Calculated properties

Mg₂HfIn in P4/mmm by SCAN+rVV10 -> cell volume per atom 21 Å^3/atom
C₄H₆N₂S₂Ge in Pmmn by HSE06+D3 -> cell volume per atom 14 Å^3/atom
Zr2TiBi in Cmcm by PET-MAD-S 1.6 (machine-learned potential) (remark: doubtful: it relaxed to a cell whose proportions differ from the given one's by over 8%) -> cell volume per atom 23 Å^3/atom
Pd₆NiAu in P4/mmm, treated as non-magnetic by DFT-PBEsol -> cell volume per atom 14 Å^3/atom
Hf3Cr2In3 in Immm, spins alternating (010) planes by DFT-PBEsol -> cell volume per atom 19 Å^3/atom
Mg2Zn3Te2O3 in P1 by DFT-PBEsol -> cell volume per atom 17 Å^3/atom
LaZn₂ in Imma, +0.75% (010) biaxial strain by DFT-PBEsol -> cell volume per atom 21 Å^3/atom; vs measured: unstrained LaZn2 (Imma): volume 23.00 Å³/atom (diffraction)
Ga₃PAs₂ in I4̄m2 by DFT-PBEsol -> cell volume per atom 22 Å^3/atom
Al₃Cu₄ in I4/mmm, uniaxial strain ε = +0.5% along [001] by DFT-PBEsol -> cell volume per atom 13 Å^3/atom
FeIr₂Co in Pmmn, +2% (001) biaxial strain by DFT-r2SCAN (remark: doubtful) -> cell volume per atom 13 Å^3/atom
Cd₃HgTe₄ in R3m by DFT-r2SCAN -> cell volume per atom 35 Å^3/atom
AgAlSTe in P1, ordered, space group P1, 58% unlike pairs by DFT-PBEsol -> cell volume per atom 25 Å^3/atom
VMoCu₁₄ in Imm2 by DFT-r2SCAN -> cell volume per atom 12 Å^3/atom
RuPtCuAl₆ in P4mm by MACE-MPA-0 (machine-learned potential) -> cell volume per atom 17 Å^3/atom
SrCu₂SnSb₂ in P3̄m1 by MS-PBEl -> cell volume per atom 25 Å^3/atom
Ca₂Al₂SiGeO₈F₂ in C2 by SevenNet-0+D3(BJ) (machine-learned potential) -> cell volume per atom 11 Å^3/atom
Sr₂InBi₅ in I4/mmm, initial structure: I4/mmm by rVV10 -> cell volume per atom 33 Å^3/atom
CV₂ in P3̄m1, +1% (112̄0) biaxial strain by PET-OMAD-S (machine-learned potential) -> cell volume per atom 11 Å^3/atom; vs measured: unstrained CV2 (Pbcn): volume 10.99 Å³/atom (diffraction)
Ta₃ZnN in Cmcm by DFT-r2SCAN -> cell volume per atom 14 Å^3/atom
cubic Laves phase NbCr₂, at p = 3 GPa by DFT-r2SCAN -> cell volume per atom 14 Å^3/atom; vs measured: NbCr2 (Fd-3m) at ambient pressure: volume 14.13 Å³/atom (diffraction)
In₃GaAs₃Sb in Cm by r²SCAN+D3(BJ) -> cell volume per atom 28 Å^3/atom
Mo7Co in R-3m by SevenNet-0 (machine-learned potential) (remark: not the ground state) -> cell volume per atom 15 Å^3/atom
Mn₅Fe in Cmmm by DFT-HSE06 -> cell volume per atom 16 Å^3/atom
rocksalt InP by DFT (LDA) -> cell volume per atom 20 Å^3/atom; vs measured: InP (F-43m): volume 25.03 Å³/atom (diffraction)
V₈Ga₄BC₃ in R3m, -1.6% (0001) biaxial strain by PET-MAD-S 1.6 (machine-learned potential) -> cell volume per atom 12 Å^3/atom
MnC₂N₂S₂ in C2/m, spin-parallel state by rev-vdW-DF2 -> cell volume per atom 17 Å^3/atom; vs measured: MnC2N2S2 (C2/m): volume 18.02 Å³/atom (2 K, diffraction)
β-HgS in F4̄3m, uniaxial strain ε = -2.4% along [111] by WC -> cell volume per atom 25 Å^3/atom; vs measured: unstrained HgS (F-43m): volume 25.05 Å³/atom (diffraction)
Ba₂Cu₂BiAs in P6̄m2, ordered, space group P6̄m2, 0% unlike pairs by DFT-PBEsol -> cell volume per atom 27 Å^3/atom
Cs₆RbKCu₄P₄ in Cm by DFT-PBEsol -> cell volume per atom 30 Å^3/atom
ZrGa2F8 in C2/m by DFT-PBEsol -> cell volume per atom 14 Å^3/atom
CrMoAs₂ in Pmc2₁, at p = 4 GPa by CHGNet 0.3.0 (machine-learned potential) -> cell volume per atom 15 Å^3/atom
Cr₄CP₃ in C2, at p = 4 GPa by DFT-r2SCAN -> cell volume per atom 11 Å^3/atom